Simulation summary

formula	space group	expt.	method	remark	top optical phonon [cm-1]
CdLaLiSb₂	No. 156	-	r²SCAN	without LO-TO splitting	276
K2MgF4	I4/mmm	-	r2SCAN+rVV10	without LO-TO splitting	514
Cl₄Zr	No. 12	-	r2SCAN+rVV10	without LO-TO splitting	411
LiRaCl3	R-3c	-	r²SCAN	without LO-TO splitting	316
BeO₃Th	No. 11	-	r2SCAN+rVV10	without LO-TO splitting	1017
CsPbPSe4	Pnma	-	r2SCAN+rVV10	without LO-TO splitting	446
KTaO3	Pm-3m	highest zone-centre phonon 546 cm⁻¹ (single crystal, 300 K, hyper-Raman scattering)	r2SCAN+rVV10	without LO-TO splitting	541
LuPO4	Cmcm	LuPO4 (I41/amd): highest zone-centre phonon 1069 cm⁻¹ (single crystal, polarized micro-Raman at room temperature)	r²SCAN	without LO-TO splitting	1187
As₃Be₄K	No. 123	-	r²SCAN	without LO-TO splitting	563
BiF₆Y	No. 38	-	r²SCAN	without LO-TO splitting	453
HgGeTe5	I-4	-	r2SCAN+rVV10	without LO-TO splitting	218
YCuAsI	P-3m1	-	r²SCAN	without LO-TO splitting	231